Simulation summary

## Ga8SbBr8Cl7 [C2]
rev-vdW-DF2 results
volume: 31 Å³/atom

## Hf12TlInGe4C6 [P-6]
DFT-r2SCAN results
volume: 16 Å³/atom

## Pt-Zn compound Pt5Zn3 [Cmmm]
DFT-r2SCAN results
volume: 15 Å³/atom

## ordered Na0.5Li0.5CuSi2O6 [C2/m]
r2SCAN+U results
volume: 11 Å³/atom

## Cu2ZnSnS4 [I-4]
DFT-r2SCAN results
volume: 20 Å³/atom
observed: volume = 20.02 Å³/atom (293 K, diffraction)

## Ni2BeSi (nickel beryllium silicide) [Pmn21]
DFT-r2SCAN results
volume: 10 Å³/atom

## LiSiSe2 [P2/m]
DFT-r2SCAN results
volume: 22 Å³/atom

## Ca5Ge2Po2 [Cmce]
DFT-r2SCAN results
volume: 29 Å³/atom

## LiAgAu2Ti2O6 [C2]
DFT-r2SCAN results
volume: 12 Å³/atom

## CuNbO3 (copper niobium oxide) [C2/m]
DFT-r2SCAN results
volume: 14 Å³/atom
observed: volume = 13.54 Å³/atom (diffraction)

## Mg3WO6 (magnesium tungsten oxide) [P21/c]
r2SCANh results
volume: 10 Å³/atom

## CaMg7Si8As16 [P1]
DFT-r2SCAN results
volume: 24 Å³/atom

## Mg6CdMnGa8Al8O32 [P1]
PBE0 results
volume: 10 Å³/atom

## Pt-Zn compound Pt7Zn [Fm-3m]
DFT-r2SCAN results
volume: 15 Å³/atom

## La2ZrO5 (lanthanum zirconium oxide) [Pnma]
DFT-r2SCAN results
volume: 17 Å³/atom

## 1T-zirconium ditelluride [P-3m1]
DFT-r2SCAN results
volume: 33 Å³/atom